{"compound": "Mg8Cd8S4AsTe11", "space_group": "C2", "method": "r2SCANh", "calculated largest Eg near the Fermi energy [eV]": 1.263, "calculated energy gap between occupied and unoccupied states [eV]": 0.833, "maximum atom-resolved spin moment [μB]": 0.322}
{"compound": "B4PAsSb2", "space_group": "I-42m", "system": "neutral As-on-P antisite, 40-atom cell", "method": "r2SCAN+D3(BJ)", "calculated largest Eg near the Fermi energy [eV]": 0.866, "calculated energy gap between occupied and unoccupied states [eV]": 0.866}
{"compound": "GaAl5Sb6", "space_group": "Pmm2", "system": "neutral Ga-on-Sb antisite (site 1 of 4), 48-atom cell", "method": "HSE06 hybrid DFT", "calculated largest Eg near the Fermi energy [eV]": 1.169, "calculated energy gap between occupied and unoccupied states [eV]": 0.000}
{"compound": "ordered In0.5Ga0.5Se0.125Te0.875", "space_group": "Pm", "system": "Al on the Ga site (Al_Ga) (site 2 of 4), 1/8 substitution", "method": "HSE06+D3(BJ)", "calculated largest Eg near the Fermi energy [eV]": 0.937, "calculated energy gap between occupied and unoccupied states [eV]": 0.937}
{"compound": "hafnium oxide HfO2", "space_group": "Pca21", "system": "H on the O site (H_O) (4-fold site), 12.5% H doping", "measured": "undoped HfO2 (phase not stated): band gap 5.5 eV (bulk)", "method": "BEEF-vdW", "calculated largest Eg near the Fermi energy [eV]": 2.761, "calculated energy gap between occupied and unoccupied states [eV]": 0.232}
{"compound": "In3Ga3Al2As8", "space_group": "Cm", "system": "Si substituting for Al (site 1 of 2), 1 in 6", "method": "HSE06 hybrid DFT", "calculated largest Eg near the Fermi energy [eV]": 0.561, "calculated energy gap between occupied and unoccupied states [eV]": 0.000}
{"compound": "thallium iron chloride Tl3FeCl5", "space_group": "Fmmm", "system": "Cd on the Tl site (Cd_Tl) (9-fold site), 1/12 substitution", "method": "HSE06 hybrid DFT", "remark": "doubtful", "calculated largest Eg near the Fermi energy [eV]": 2.277}
{"compound": "strontium tin oxide Sr2SnO4", "space_group": "P42/ncm", "system": "Se on the O site (Se_O) (site 2 of 3), 1/16 substitution", "measured": "undoped Sr2SnO4 (Cmce): optical gap 4.6 eV (roughly, at an unstated temperature, by optical absorption)", "method": "LC-ωPBE", "calculated largest Eg near the Fermi energy [eV]": 8.152, "calculated energy gap between occupied and unoccupied states [eV]": 8.152}
{"compound": "MgMn2P2O8F2", "space_group": "P-1", "system": "Sn on the P site (Sn_P), 1/4 substitution", "method": "PBEsol0", "remark": "doubtful: the cell isn't fully relaxed", "calculated largest Eg near the Fermi energy [eV]": 3.816, "calculated energy gap between occupied and unoccupied states [eV]": 3.816, "total spin moment per cell [μB]": 1, "maximum atom-resolved spin moment [μB]": 3.394}
{"compound": "SrCu2GeS4", "space_group": "P3221", "system": "neutral S vacancy (site 1 of 2), 24-atom cell", "measured": "undoped SrCu2GeS4 (trigonal): band gap 2.8 eV", "method": "BEEF-vdW", "calculated largest Eg near the Fermi energy [eV]": 1.047, "calculated energy gap between occupied and unoccupied states [eV]": 1.047}
{"compound": "ordered CuGa0.5Al0.5S2", "space_group": "I-42m", "method": "HSE06 hybrid DFT", "calculated largest Eg near the Fermi energy [eV]": 2.167, "calculated energy gap between occupied and unoccupied states [eV]": 2.167}
{"compound": "ordered PbSnS1.5Se0.5", "space_group": "Pm", "system": "Al on the Sn site (Al_Sn) (next to 4 S and 2 Se), 1/8 substitution", "method": "HLE17", "calculated largest Eg near the Fermi energy [eV]": 0.748, "calculated energy gap between occupied and unoccupied states [eV]": 0.000}